Calculations on the CuPt-ordered In₀.₅Al₀.₅P(112̄0) surface (space group R3m, rhombohedral) (4.1 Å thick) with HSE06@PBE yield an electron affinity of 3.4 eV.
With MACE-MPA-0 (machine-learned potential), we obtain for TiRuO₄ (space group Cmmm, orthorhombic) an energy of formation of -2.1 eV per atom.
Calculations on the (11-20) surface of SrSi2 (space group R-3m) (5.8 Å film) with GGA-PBEsol yield a surface energy of 0.9 J/m².
With PBE+D3(BJ), we obtain for a neutral S vacancy (V_S) in 2H-tantalum(IV) sulfide (24-atom supercell, Ta-rich conditions) a defect formation energy of 1.2 eV.
With rev-vdW-DF2, we obtain for W-site Ta (Ta_W) in ordered W₀.₅Mo₀.₅Se₂ (space group P6̄m2, hexagonal) (1 of 4 replaced) (remark: doubtful: the moment doesn't fit the electron count, so bands are partly filled on this k-mesh) a calculated widest gap near the Fermi level of 0.666 eV and a calculated gap between filled and empty levels of 0.000 eV. Experiment gives W0.5Mo0.5Se2 (monolayer, P63/mmc) an optical gap of 1.63 eV (monolayer, 12 K, photoluminescence).
Calculations on Te-site Se (Se_Te) (4-fold site) in a sheet of lanthanum tritelluride (1 of 24 replaced) with GGA-PBEsol (remark: doubtful: the cells may differ in a second way, such as a distortion that only some of them made, so their differences needn't come from the stated change) yield a substitution energy of -0.9 eV.
With LDA, we obtain for Si-site B (B_Si) (next to 1 C) in CSi₃ (space group R3m, rhombohedral) (1 of 21 replaced) (remark: doubtful) a density of states within about 0.4 eV of the Fermi level of 0.188 states/eV per atom.
Calculations on the neutral Se self-interstitial (Seᵢ) in CuGaSSe (space group I2₁2₁2₁, orthorhombic) (simulation box of 32 atoms) with GGA-PBEsol yield a calculated widest gap near the Fermi level of 0.518 eV and a calculated gap between filled and empty levels of 0.518 eV. Experiment gives undoped CuGaSSe (I-42d) a band gap of 2.08 eV (experimental value quoted from Samanta).
With LDA, we obtain for the Os₂P₂NCl(010) surface (space group Pc, monoclinic) (16.8 Å thick) a surface energy of 0.6 J/m².
Calculations on the GaAlO₃(0001) surface (space group R3̄, rhombohedral) (8.8 Å thick) with GGA-PBE yield an ionization potential of 6.6 eV.
With MACE-MPA-0 (machine-learned potential), we obtain for Al substituting for Sn (4-fold site) in Sn3N4 (space group I41/amd) (1 in 12) a substitution energy of -2.1 eV.
Calculations on a (001)-cut slab of sodium thiophosphate (~14 Å thick, indexed on the ordered crystal's axes, outermost S replaced by Te) with GGA-PBEsol yield a calculated band gap of 1.7 eV.
Calculations on ordered Si₀.₅Ge₀.₅ (space group C2/c, monoclinic) with GGA-PBEsol yield a lattice constant a of 7.840 Å, a lattice constant b of 7.840 Å, a lattice constant c of 6.786 Å, a density of 3.927 g/cm³, a mean distance to the nearest neighbour of 2.376 Å and a β of the conventional cell of 125.2 °.
Calculations on a (110)-cut slab of CoTi (~8 Å thick, outermost Ti replaced by Mn) with PW91 yield a net moment of 1.2 μB per atom.
With r²SCAN, we obtain for Ge2CSi7 (space group P1) a lattice constant a of 3.710 Å, a lattice constant b of 5.246 Å and a lattice constant c of 9.893 Å.
Calculations on Al-site Ga (Ga_Al) in ordered Sc₀.₅In₀.₂₅Al₀.₂₅N (space group C2/m, monoclinic) (1 of 4 replaced) with AM05 yield a calculated widest gap near the Fermi level of 1.581 eV and a calculated gap between filled and empty levels of 1.581 eV.